First-principles data

According to BLYP+D3(BJ), PNO2F6 [C2/m] (+2% biaxial strain in the (001) plane, other dimensions held) (remark: doubtful) has a directional harmonic mean hole mass ⟨1/mh*⟩⁻¹ of 8.001 m_0.
According to hybrid DFT (HSE06), Ba2ZnS3 [Pnma] (+1.6% biaxial strain in the (001) plane) has a calculated energy gap of 2.9 eV. Experimentally, unstrained Ba2ZnS3 (Pnma) has a band gap of 3.18 eV (powder, optical absorption spectrum).
At the vdW-DF-C09 level, FeNb2S6 [Cm] (-0.8% uniaxial strain along [010]) (remark: doubtful) shows a me* of 0.52 m_0.
According to DFT (r2SCAN), V5Tl [Cmmm] has an electronic density of states near the Fermi level (within about 0.2 eV) of 0.702 states/eV per atom, a Hill shear modulus of 78.86 GPa, a Young's modulus E in the Hill approximation of 204.8 GPa, a Poisson's ratio from the Hill-averaged bulk and shear moduli of 0.299, a longitudinal wave velocity of the polycrystalline aggregate of 5.628 km/s and a transverse elastic wave velocity in the polycrystal of 3.016 km/s.
According to DFT-PBEsol, CrAl4 [I4/m] (no spin) has a calculated energy gap of 0.0 eV.
According to DFT (r2SCAN), K2In2O2TeS [Pmm2] has a crystal density of 3.883 g cm⁻³, an average nearest-neighbor distance of 2.376 Å, an a-axis length of 3.626 Å, a lattice constant b of 4.266 Å, a c-axis length of 13.81 Å and a ⟨dNN⟩ (In site, 2-fold coordination) of 2.123 Å.
At the DFT (r2SCAN) level, CrFe2Ni5 [I4/mmm] (remark: doubtful: it relaxed to a cell whose proportions differ from the given one's by over 8%) shows a ΔEf of 0.0 eV/atom.
At the DFT-PBEsol level, Hf3Ti5C4S2O2 [Pm] shows a V/N of 12 Å³ per atom.